First-principles data

r²SCAN with independent particles and HSE06's gap, at long wavelengths run on Ba2Si3O8 (P21/c), gap: HSE06, wavelength: 589, thickness: 500 finished: zero-frequency IPA refractive index n(0) = 1.621, independent-particle birefringence Δn in the long-wavelength limit = 0.022 [experimental value: refractive index 1.617 (powder, at 656 nm, least principal value, immersion)]
r²SCAN with independent particles and HSE06's gap, at long wavelengths run on SbSe2 (#12), gap: HSE06, wavelength: 589, thickness: 500 finished: zero-frequency IPA refractive index n(0) = 3.54, independent-particle birefringence Δn in the long-wavelength limit = 0.813
r²SCAN with independent particles and HSE06's gap, at long wavelengths run on GaCu2BS4 (#82), gap: HSE06, wavelength: 589, thickness: 500 finished: zero-frequency IPA refractive index n(0) = 2.61, independent-particle birefringence Δn in the long-wavelength limit = 0.013
r²SCAN with independent particles and HSE06's gap, at long wavelengths run on Rb2AgScF6 (rubidium silver scandium fluoride) (#225), gap: HSE06, wavelength: 193, thickness: 500 finished: zero-frequency IPA refractive index n(0) = 1.51, independent-particle birefringence Δn in the long-wavelength limit = 0.000
r²SCAN with independent particles and HSE06's gap, at long wavelengths run on Ag2HgO2 (silver mercury oxide) (#96), gap: HSE06, wavelength: 1550, thickness: 500 finished: zero-frequency IPA refractive index n(0) = 2.56, independent-particle birefringence Δn in the long-wavelength limit = 0.181
r²SCAN+U with independent particles and HSE06's gap, at long wavelengths run on Ni2InNbO6 (nickel indium niobium oxide) (#146), gap: HSE06, wavelength: 589, thickness: 500 finished: zero-frequency IPA refractive index n(0) = 2.154, independent-particle birefringence Δn in the long-wavelength limit = 0.060
r²SCAN with independent particles and HSE06's gap, at long wavelengths run on perovskite ScLaO3, gap: HSE06, wavelength: 589, thickness: 500 finished: zero-frequency IPA refractive index n(0) = 2.041, independent-particle birefringence Δn in the long-wavelength limit = 0.035 [experimental value: ScLaO3 (Pnma): refractive index 2.11 (film, ellipsometry at 400 nm)]
r²SCAN with independent particles and HSE06's gap, at long wavelengths run on HgTeO3 (#2), gap: HSE06, wavelength: 589, thickness: 500 finished: zero-frequency IPA refractive index n(0) = 2.137, independent-particle birefringence Δn in the long-wavelength limit = 0.046
r²SCAN+U with independent particles and r²SCAN+U's gap, at long wavelengths run on Sc3VO6 (Ia-3), gap: own, wavelength: 589, thickness: 50 finished: zero-frequency IPA refractive index n(0) = 2.13, independent-particle birefringence Δn in the long-wavelength limit = 0.000
r²SCAN with independent particles and HSE06's gap, at long wavelengths run on Cs2ZrO3 (cesium zirconium oxide) (#63), gap: HSE06, wavelength: 589, thickness: 500 finished: zero-frequency IPA refractive index n(0) = 1.82, independent-particle birefringence Δn in the long-wavelength limit = 0.054
r²SCAN+rVV10 with independent particles and HSE06's gap, at long wavelengths run on MgSnSb2 (magnesium tin antimonide) (#122), gap: HSE06, wavelength: 589, thickness: 500 finished: zero-frequency IPA refractive index n(0) = 3.42, independent-particle birefringence Δn in the long-wavelength limit = 0.049
r²SCAN+rVV10 with independent particles and HSE06's gap, at long wavelengths run on Ge2TeSe2 (Cc), gap: HSE06, wavelength: 589, thickness: 500 finished: zero-frequency IPA refractive index n(0) = 2.713, independent-particle birefringence Δn in the long-wavelength limit = 0.418
r²SCAN+U with independent particles and HSE06's gap, at long wavelengths run on Ti2VO5 (titanium vanadium oxide) (#15), gap: HSE06, wavelength: 589, thickness: 30 finished: zero-frequency IPA refractive index n(0) = 2.88, independent-particle birefringence Δn in the long-wavelength limit = 0.510
r²SCAN with independent particles and HSE06's gap, at long wavelengths run on InCuSeS (#24), gap: HSE06, wavelength: 1310, thickness: 500 finished: zero-frequency IPA refractive index n(0) = 2.82, independent-particle birefringence Δn in the long-wavelength limit = 0.047
r²SCAN with independent particles and HSE06's gap, at long wavelengths run on orthorhombic GeS2 (#43), gap: HSE06, wavelength: 589, thickness: 500 finished: zero-frequency IPA refractive index n(0) = 2.28, independent-particle birefringence Δn in the long-wavelength limit = 0.048 [experimental value: refractive index 2.25 (orthorhombic, single crystal, least principal value, yellow light)]
r²SCAN with independent particles and HSE06's gap, at long wavelengths run on PbGa2O5 (lead gallium oxide) (#63), gap: HSE06, wavelength: 589, thickness: 500 finished: zero-frequency IPA refractive index n(0) = 2.05, independent-particle birefringence Δn in the long-wavelength limit = 0.158